Simulation summary

triclinic Ga2 S3 Sb2 Se2 Te1 [P1], keeping the Ga2Al2TeS3Se2 lattice
functional: r2SCAN meta-GGA
remark: without LO-TO splitting
highest-frequency Γ mode without LO–TO splitting: 366 1/cm

orthorhombic Al1 B1 N2 [Pmc21], biaxially strained by -2.4% in the (100) plane
functional: RS-DDH
calculated band gap: 6.43 eV

triclinic Cd1 Hg3 O6 Zn2 [P1]
functional: r2SCAN meta-GGA
Debye temperature Θ_D from the average sound velocity: 165.6 K

monoclinic Ca2 Pb1 Se4 Sr1 [P2/m]
functional: r2SCAN meta-GGA
average electronic part of the relative permittivity: 6.199
long-wavelength refractive index n_∞ averaged over polarisation directions: 2.490

monoclinic Ni6 Sc4 Ti1 V1 [C2/m], at a pressure of 10 GPa
functional: DFT (PBEsol)
electronic density of states near the Fermi level (within about 0.4 eV): 0.869 states/eV per atom

tetragonal Bi1 Ca2 Na2 Sb1 [P4mm]
functional: SevenNet-0 (machine-learned potential)
formation enthalpy: -0.62 eV atom⁻¹

orthorhombic Al1 In5 P6 [Pmm2]
functional: PET-OMAD-S (machine-learned potential)
formation enthalpy: -0.26 eV atom⁻¹

rhombohedral C3 Nb1 Ta1 W2 [R3m]
functional: PET-MAD-S 1.6 (machine-learned potential)
bulk modulus B: 279 GPa

chalcopyrite CuBSe2 [I-42d], -1.5% uniaxial strain along [001]
functional: r2SCAN meta-GGA
V/N: 16.8 Å³ per atom

zinc-blende BP [F-43m]
functional: r2SCAN meta-GGA
calculated band gap: 1.41 eV
measured: band gap 2.0 eV (300 K)

B4 MgSe, biaxially strained by -0.75% in the (11-20) plane
functional: DFT (PBEsol)
remark: without LO-TO splitting
highest-frequency Γ mode without LO–TO splitting: 289 1/cm

ZrTe [P-6m2], +1.6% biaxial strain in the (10-10) plane
functional: rSCAN
electronic density of states near the Fermi level (within about 0.2 eV): 0.137 states/eV per atom
elastic strain energy: 6.471 meV/atom
mean in-plane stress σ_∥ (positive = tensile): 2.762 GPa

orthorhombic Cl4 Mg1 Na2 [Cmmm]
functional: DFT (PBEsol)
V/N: 24.1 Å³ per atom

monoclinic Ag1 Li1 P2 [C2/m]
functional: r2SCAN-L
V/N: 19.0 Å³ per atom

MgHgO2 [R-3m], +2.4% uniaxial strain along [0001], other dimensions held
functional: r2SCAN meta-GGA
remark: doubtful: two programs disagree under PBEsol
shortest bond length from O to its first coordination sphere: 2.021 Å

tetragonal In1 V2 W1 [P4/mmm]
functional: HSE06 hybrid DFT
remark: doubtful: a missing or small moment may come from starting with too little spin, or none
electronic density of states near the Fermi level (within about 0.2 eV): 0.648 states/eV per atom
Fermi-surface average of v_F: 2.704 10⁵ m/s